According to DFT-HSE06, LaHfPd$_2$ (P4/mmm) has a calculated VBM–CBM gap of 0.00 eV.
At the DFT-r2SCAN level, Y2C electride (R-3m) (+0.8% biaxial strain in the (0001) plane) shows a calculated VBM–CBM gap of 0.00 eV. As measured, unstrained Y2C (R-3m) has a band gap of 0 eV (metallic, no gap).
According to DFT (LDA), CuInSe2 (P-4m2) has a calculated VBM–CBM gap of 0.00 eV. When CuInSe2 (chalcopyrite, I-42d) is measured, the band gap is 1.05 eV.
According to DD-r2SCANH, CdAl$_2$SeTe$_3$ (P1) has a calculated VBM–CBM gap of 2.90 eV.
At the DFT-HSE06 level, ZrHf$_2$Ru (P4mm) shows a calculated VBM–CBM gap of 0.00 eV.
According to DFT-HSE06, Ca$_2$RuNi$_2$ (Immm) has a calculated VBM–CBM gap of 0.00 eV.
At the optB88-vdW level, copper germanium sulphide (Imm2) (+2.4% uniaxial strain along [001]) shows a calculated VBM–CBM gap of 0.00 eV. When unstrained Cu2GeS3 (Cc) is measured, the band gap is 1.59 eV (exciton photoluminescence).
According to DFT-HSE06, Zn$_{2}$Y$_{2}$Cu$_{2}$As$_{3}$P (Cm, no. 8) ((001) biaxial strain, ε = +1%) has a calculated VBM–CBM gap of 0.47 eV.
At the DD-r2SCANH level, K$_6$OTe$_2$ (Fm$\bar{3}$m) shows a calculated VBM–CBM gap of 3.09 eV.
According to DFT-r2SCAN, Sr$_3$S$_2$Se (P$\bar{3}$m1) has a calculated VBM–CBM gap of 2.74 eV.
At the OFR2 level, TiWPtAl3 (Amm2) shows a calculated VBM–CBM gap of 0.00 eV.
According to HISS, Rb$_2$NaRhI$_4$Br$_2$ (C2/m) (at 4 GPa) has a calculated VBM–CBM gap of 2.15 eV.